Calculated properties

Si5C3 (P-43m), ε_biax = -1.5% in the (001) plane
functional: non-SCC DFTB (tight binding)
remark: without LO-TO splitting
highest optical phonon frequency at Γ: 755 cm⁻¹

GaAl2B2As5 (Imm2), [100] axis strained uniaxially by -2%
functional: GGA-PBEsol
remark: without LO-TO splitting
highest optical phonon frequency at Γ: 613 cm⁻¹

tetragonal LLTO (LiLaTi2O6)
functional: SevenNet-l3i5 (machine-learned potential)
remark: without LO-TO splitting
highest optical phonon frequency at Γ: 772 cm⁻¹

SrAs2O6 (P-31m), at 2 GPa
functional: LDA
remark: without LO-TO splitting
highest optical phonon frequency at Γ: 754 cm⁻¹

LaLuAl2O6 (I-42m)
functional: GGA-PBEsol
remark: without LO-TO splitting
highest optical phonon frequency at Γ: 765 cm⁻¹

MoS2, two-dimensional structure, in-plane uniaxial ε = +0.8%, ⊥ shortest lattice translation
functional: GGA-PBEsol
remark: without LO-TO splitting
highest optical phonon frequency at Γ: 471 cm⁻¹

AlCo2Ni (P2_1/m)
functional: PET-OMat-S (machine-learned potential)
remark: without LO-TO splitting
highest optical phonon frequency at Γ: 355 cm⁻¹

Au2SiP2 (Cmcm)
functional: r²SCAN
remark: without LO-TO splitting
highest optical phonon frequency at Γ: 569 cm⁻¹

SnCdSeTe (P4/mmm)
functional: PET-MAD-S 1.6 (machine-learned potential)
remark: without LO-TO splitting
highest optical phonon frequency at Γ: 108 cm⁻¹

Bi2YAlO6 (P4/mmm)
functional: CHGNet 0.3.0 (machine-learned potential)
remark: without LO-TO splitting
highest optical phonon frequency at Γ: 807 cm⁻¹

Pb2HfTiO6 (R3m)
functional: GGA-PBEsol
remark: without LO-TO splitting
highest optical phonon frequency at Γ: 809 cm⁻¹

2H-Si0.5Ge0.5, ε = +2% along [1-100], all other strain components zero
functional: GFN1-xTB (tight binding)
remark: without LO-TO splitting
highest optical phonon frequency at Γ: 322 cm⁻¹
experimental value: Si0.5Ge0.5 (diamond-type random alloy, Fd-3m): highest zone-centre phonon = 490 cm⁻¹ (film, 300 K, Raman scattering)